We ran r2SCAN+U on LiNiO2 in I41/amd and found that its cell volume per atom is 8 Å^3/atom.
When ordered Fe2Ga0.75Al0.25 in #71 is calculated with DFT (r2SCAN), the formation energy is -0.1 eV per atom.
We ran DFT (r2SCAN) on YSiF7 in #4 and found that its formation energy is -3.9 eV per atom.
When ZnPd2Ba in #166 is calculated with DFT (r2SCAN), the crystallographic density D_x is 8.46 g/cm^3, the formation energy ΔE_cp relative to the most competing phases is 33 meV per atom, the atomisation energy per atom is 3.53 eV per atom and the total density of states (TDOS) at E_F is 0.35 per eV per atom.
We ran r2SCAN+rVV10 on U2O3Cl4 in #12 and found that its formation energy is -2.7 eV per atom.
We ran DFT-PBE on RhCr in #123 and found that its formation energy is -0.1 eV per atom.
When ordered Cs0.5Rb0.5Te in #26 is calculated with r2SCAN+rVV10, the crystallographic density D_x is 4.74 g/cm^3, the formation energy ΔE_cp relative to the most competing phases is 9 meV per atom and the atomisation energy per atom is 2.71 eV per atom.
When MoCrAc2O6 in #11 is calculated with r2SCAN+U, the calculated VBM–CBM gap is 2.2 eV.
We ran r2SCAN+rVV10 on Cr2TlSbO6 in #148 and found that its bulk modulus B_0 is 72 GPa.
We ran a test of r2SCAN+U's magnetic order (no splitting calculated) on VFe2O5F in #9 and found that its mean altermagnetic spin-splitting energy calculated with the HSE06 hybrid functional is 0.000 eV.
When Ta2MnB2 in P4/mbm is calculated with DFT (r2SCAN), the largest atom-resolved magnetic moment is 1.36 μB, the saturation magnetization is 0.00 T, the absolute spin polarisation at the Fermi level is 0.0 % and the min(E_non-FM) − E_FM is -27 meV per magnetic atom.
We ran the Hubbard-I limit (on PBEsol, with multiplets scaled to measurement) on Ba2YbSbO6 in Fm-3m and found that its charge transfer energy Δ_CT from the occupied bands to the 4f shell is 3.9 eV and its valency of the lanthanide ion within Hubbard-I is 3.
When SnICl in #62 is calculated with optB86b-vdW, the crystallographic density D_x is 5.01 g/cm^3 and the formation energy ΔE_cp relative to the most competing phases is -8 meV per atom.
We ran hybrid DFT (HSE06) on Ta2Sr3O8 in #166 and found that its calculated VBM–CBM gap is 5.7 eV.
When SrIn2Te2Cl2 in P3m1 is calculated with hybrid DFT (HSE06), the calculated minimum direct band gap is 1.91 eV.
We ran a learned potential, which relaxed it where DFT didn't on SrC2O2N2 in #5 and found that its average atomic volume at the MLIP-relaxed geometry is 11.66 Å^3/atom, its formation energy after relaxation with a machine-learned potential only is -1.276 eV per atom and its MLIP E_hull (MLIP-relaxed structure) is 127 meV per atom.
When Cs2NiAs2 in Cmcm (temperature: 300, doping: 20) is calculated with DFT (r2SCAN), the Fermi surface complexity factor at 300 K for an electron concentration of 10²⁰ cm⁻³ is 3.5, the n-type power factor anisotropy at 300 K (best-axis peak over worst-axis value at the same doping) is 10.6, the p-type N_v*K* at 300 K and a carrier density of 10²⁰ cm⁻³ is 1.3 and the thermoelectric power factor (PF) anisotropy ratio, best/worst axis, with hole doping optimised for the best axis (T = 300 K) is 663.1.
We ran r2SCAN+rVV10 on Cr2AlTlO8 in #12 and found that its shear modulus of elasticity is 24 GPa and its E is 60 GPa.
We ran DFT (r2SCAN) on Ti2Cu5In in R-3m and found that its cell volume per atom is 14 Å^3/atom.
When NbTeSe in P63mc is calculated with DFT (LDA), the magnetization M is 0.0 μB per atom.
We ran r2SCAN+U on CrSbO3 in Pnma and found that its calculated minimum direct band gap is 1.78 eV.
When HgAgSI in #19 is calculated with r2SCAN+rVV10, the magnetization M is 0.0 μB per atom.
When Cr3CaCs4Cl12 in #204 is calculated with DFT (r2SCAN), the largest atom-resolved magnetic moment is 3.45 μB, the saturation magnetization is 0.25 T and the min(E_non-FM) − E_FM is 57 meV per magnetic atom.
When perovskite RhGdO3 is calculated with DFT (r2SCAN), the cell volume per atom is 12 Å^3/atom.
We ran r2SCAN+U+rVV10 on NaMnO4H4 in #2 and found that its formation energy is -1.5 eV per atom.
When HfSe2O6 in #58 is calculated with DFT (r2SCAN), the magnetization M is 0.0 μB per atom.
We ran DFT (r2SCAN) on VTi3C4 in #221 and found that its crystallographic density D_x is 5.14 g/cm^3, its formation energy ΔE_cp relative to the most competing phases is 26 meV per atom, its atomisation energy per atom is 7.01 eV per atom and its total density of states (TDOS) at E_F is 0.29 per eV per atom.
We ran r2SCAN+U on CoPt2ScO6 in Imma and found that its magnetization M is 0.0 μB per atom.
We ran DFT (r2SCAN) on KNa3H4 in Pm-3m and found that its magnetization M is 0.0 μB per atom.
When BeSiO3 in Aem2 is calculated with hybrid DFT (HSE06), the calculated VBM–CBM gap is 7.6 eV.
When Mg5N2TeCl2 in #139 is calculated with r2SCAN+rVV10, the calculated VBM–CBM gap is 3.1 eV.
When LiBO2 in #36 is calculated with r2SCAN, harmonic, the lowest Γ-point optical phonon frequency (r2SCAN, negative if imaginary) is 69 cm^-1, the frequency of the top phonon branch at Γ at the r2SCAN level, ignoring LO-TO splitting is 1496 cm^-1, the ω_min at cell-doubling q-points (r2SCAN, negative if imaginary) is -21 cm^-1 and the r²SCAN maximum phonon frequency ω_max is 1602 cm^-1.